LiHgB2C2 [P-3m1, #164]; r²SCAN (remark: doubtful: it includes the strain energy of another functional's geometry); ΔHf: -0.05 eV per atom
MnPtNi6 [P4/mmm]; GGA-PBE; net magnetic moment μ: 0.89 μB/atom
FeNiP2Br2 [Pm]; GGA-PBEsol; unit-cell parameter a: 5.288 Å; b-axis lattice constant: 3.383 Å; c-axis length: 5.610 Å; density: 5.573 g/cm3; ⟨dNN⟩: 2.253 Å; conventional-cell β: 93.36 degrees
AgAlS2 [P3m1, #156], uniaxial strain ε = +2% along [1-100]; GGA-PBEsol; unit-cell parameter a: 3.543 Å; c-axis length: 6.724 Å; density: 4.578 g/cm3; ⟨dNN⟩: 2.396 Å; shortest Ag–neighbor distance in the first coordination shell: 2.390 Å; first-shell Ag bond distance (max.): 2.667 Å [measured: unstrained AgAlS2 (chalcopyrite, I-42d): density = 3.94 g/cm³; unstrained AgAlS2 (P3m1): a = 3.5, c = 6.84 Å (diffraction)]
H2FeO2 [P-3m1, #164]; rev-vdW-DF2; largest atomic spin magnetic moment: 3.602 μB [measured: ordered moment = 3.5 μB (for Fe, 10 K, neutron powder diffraction)]
NbW [Cmmm, #65]; GGA-PBE; bulk elastic modulus: 234 GPa
InGaAlP3 [Pmm2, #25]; GGA-PBEsol; orientationally averaged effective hole mass (harmonic average): 0.242 m_0
TaMnRuAl [F-43m, #216]; RPBE; ΔHf: -0.46 eV per atom
ordered Sn0.5Ge2.5N4 [F-43m, #216], uniaxial strain ε = -1.6% along [001]; GGA-PBE; electron band mass: 0.15 m_0
ordered WSe1.5Te0.5, atomically thin sheet, biaxial strain ε∥ = +1.6%; LDA (remark: doubtful); ionization energy: 4.92 eV
SrPbO3 [P3m1]; PW91 (remark: doubtful); mean density of states in a window of roughly ±0.2 eV centred on EF: 0.063 states/eV per atom
KNaGeF6 [F-43m, #216], (001) in-plane biaxial strain of -1%; GW (G0W0@PBE); theoretical Eg^dir: 10.41 eV
ordered In0.5Ga0.25Al0.25P [P3m1, #156]; MACE-MPA-0 (machine-learned potential); mean atomic volume: 23.7 Å3/atom
antiperovskite Cr3GaN [Pm-3m, #221]; r²SCAN; mean atomic volume: 11.0 Å3/atom
HfTi4V2N7 [R3m, #160]; PET-OMat-S (machine-learned potential); elastic stiffness coefficient c44: 174.6 GPa
NiWMo2 [Cmm2]; GGA-PBEsol; mean density of states in a window of roughly ±0.2 eV centred on EF: 0.779 states/eV per atom; mean Fermi speed: 4.662 10⁵ m/s
Nb2AlC MAX phase [P63/mmc, #194]; GGA-PBE; mean atomic volume: 14.6 Å3/atom
ordered Cd0.5Hg0.5S [P-4m2, #115]; GGA-PBE; elastic stiffness coefficient c33: 63.36 GPa; elastic stiffness coefficient c44: 24.68 GPa
PtCuAl2 [P4mm, #99]; PET-OMat-S (machine-learned potential); elastic stiffness coefficient c44: 13.64 GPa; Poisson's ratio (Voigt–Reuss–Hill average): 0.392; aggregate compressional wave velocity VP: 4.300 km/s; speed of sound (shear waves, polycrystal): 1.810 km/s; θD^el: 249.6 K
beta-Ti3Au, (001) in-plane biaxial strain of +2%; GGA-PBEsol; mean density of states in a window of roughly ±0.2 eV centred on EF: 1.000 states/eV per atom; E(ε) − E(0): 11.06 meV per atom; ⟨σ∥⟩ (tension positive): 5.652 GPa
MoN [P63/mmc, #194]; GGA-PBEsol; total DOS at the Fermi energy: 0.369 states/eV per atom
ordered MoSe0.25S1.75 [Cm, #8]; MACE-MPA-0+D3(BJ) (machine-learned potential); bulk elastic modulus: 82 GPa
β-MoB2 [R-3m, #166]; revPBE; mean density of states in a window of roughly ±0.2 eV centred on EF: 0.309 states/eV per atom
BiIn2GaO6 [R3, #146]; MACE-MPA-0 (machine-learned potential) (remark: without LO-TO splitting); maximum zone-center phonon frequency (no LO-TO splitting): 560 1/cm